Computed values

With PBE+D3(BJ), we obtain for W3NbS7Se in P3m1 (+1% biaxial strain in the (0001) plane) a V/N of 18 Å^3/atom.
Calculations on ordered TaSi0.5Ge0.5 in Pmm2 with PBE yield a V/N of 17 Å^3/atom.
With PBE, we obtain for HfZrN2 in P4/mmm a V/N of 12 Å^3/atom.
Calculations on rocksalt InP in Fm-3m with LDA yield a V/N of 20 Å^3/atom. Experimentally, InP (F-43m) has a volume of 25.27 Å³/atom (diffraction).
With PBE, we obtain for Sc2AlBN4 in Cm a V/N of 11 Å^3/atom.
Calculations on Zr2Ni intermetallic in I4/mcm with EAM (force field) yield a V/N of 18 Å^3/atom. In experiments on it, the volume is 18.47 Å³/atom (diffraction).
Calculations on 10H-SiC in P3m1 with PET-MAD-S 1.6+D3(BJ) (machine-learned potential) yield a V/N of 10 Å^3/atom. When it is measured, the volume is 10.34 Å³/atom (diffraction).
With PBEsol, we obtain for SnCdSeTe in P4mm a V/N of 27 Å^3/atom.
Calculations on PbZr3O4F6 in Fm-3m with PET-OMAD-S (machine-learned potential) yield a V/N of 12 Å^3/atom.
With LDA, we obtain for Si5C4Ge in R3m a V/N of 12 Å^3/atom.
Calculations on monoclinic In2Ge2O7 (-0.5% uniaxial strain along [001]) with PBE+D3(BJ) yield a V/N of 13 Å^3/atom. When unstrained In2Ge2O7 (C2/m) is measured, the volume is 12.73 Å³/atom (300 K, diffraction).
With PBEsol, we obtain for MgSiAs2 in Pna21 a V/N of 23 Å^3/atom.
Calculations on scandium indium yttrium nitride (Sc4InYN6) in Cm with PET-OMAD-S (machine-learned potential) yield a V/N of 12 Å^3/atom.
Calculations on GeSb2Se2Te2 in Imm2 (at 0.5 GPa) with r²SCAN yield a V/N of 30 Å^3/atom.
Calculations on tin oxide (SnO2) in P6222 with PBEsol yield a V/N of 23 Å^3/atom. Measurements on SnO2 (P42/mnm) find a volume of 11.91 Å³/atom (diffraction).
Calculations on PdNi6Al intermetallic in P4/mmm with EAM (force field) yield a V/N of 12 Å^3/atom.